Calculated properties

BLYP gives Ag$_{2}$SrO$_{2}$ (space group P$\bar{3}$m1, no. 164) (remark: without LO-TO splitting) an ω$_{max}$(Γ) of 342 cm^-1.
PBEsol+D3 gives Al2Se3S2 (space group Cm) a computed minimum direct energy gap of 1.999 eV.
B3PW91 predicts that MgHfN$_{2}$ (space group P3m1, no. 156) has a computed minimum direct energy gap of 4.811 eV.
LAK predicts that ScAuHg (space group P4/mmm, no. 123) has an electronic density of states near the Fermi level (within about 0.2 eV) of 0.512 states/eV per atom.
r²SCAN gives Zr$_{6}$FeZn$_{5}$ (space group Immm, no. 71) an electronic density of states near the Fermi level (within about 0.4 eV) of 0.574 states/eV per atom, a degree of spin polarisation around E$_{F}$ of 32.90 % and a largest single-site spin moment (m$_{max}$) of 1.573 μB.
MEAM (force field) gives Fe$_{6}$Co (space group R$\bar{3}$m, no. 166) (at 1.5 GPa) a mean atomic volume of 11.6 Å³/atom.
HSE06 gives Al$_{5}$Sb$_{3}$Se$_{3}$ (space group Pmm2, no. 25) an a of 4.160 Å, a lattice parameter b of 12.46 Å, a cell length c of 6.035 Å, a mass per unit volume of 3.914 g/cm3, a mean distance to the closest neighbouring atom of 2.470 Å and a shortest Se–neighbor distance in the first coordination shell of 2.319 Å.
r²SCAN gives ordered Mg$_{2}$Sn$_{0.5}$Si$_{0.5}$O$_{4}$ (space group P3m1, no. 156) (+1% uniaxial strain along [1-100]) a hole effective mass (harmonic mean over directions) of 3.606 m0, a total energy per atom referenced to zero strain of 0.158 meV per atom and a stress along the uniaxial loading direction (positive for tension) of 0.527 GPa.
PBEsol predicts that Mo$_{4}$AuGeC$_{2}$ (space group P$\bar{6}$m2, no. 187) has a stiffness matrix element C33 of 345.4 GPa, a stiffness matrix element C44 of 77.76 GPa, a Poisson's ratio ν$_{H}$ in the Hill approximation of 0.340, a longitudinal sound speed in the polycrystalline material of 5.733 km s⁻¹, a transverse elastic wave velocity in the polycrystal of 2.823 km s⁻¹ and a Debye temperature from elastic wave velocities of 397.8 K.
r²SCAN predicts that CaCoNiSn2 (space group I-4m2) has a minimum optical phonon frequency ω$_{min}$ at the Γ point (imaginary modes negative) of 57.04 cm^-1.
MACE-MPA-0 (machine-learned potential) predicts that Fe$_{3}$CoPt$_{2}$Ni$_{2}$ (space group Pmmm, no. 47) (+1.5% uniaxial strain along [100], other dimensions held) has a total energy per atom referenced to zero strain of 2.425 meV per atom and a stress along the uniaxial loading direction (positive for tension) of 3.998 GPa.
In experiments on unstrained UAu2 (P-3m1), the volume is 20.30 Å³/atom (diffraction). LDA predicts that UAu$_{2}$ (space group Cmmm, no. 65) (+3% biaxial strain in the (001) plane) has a mean atomic volume of 19.7 Å³/atom.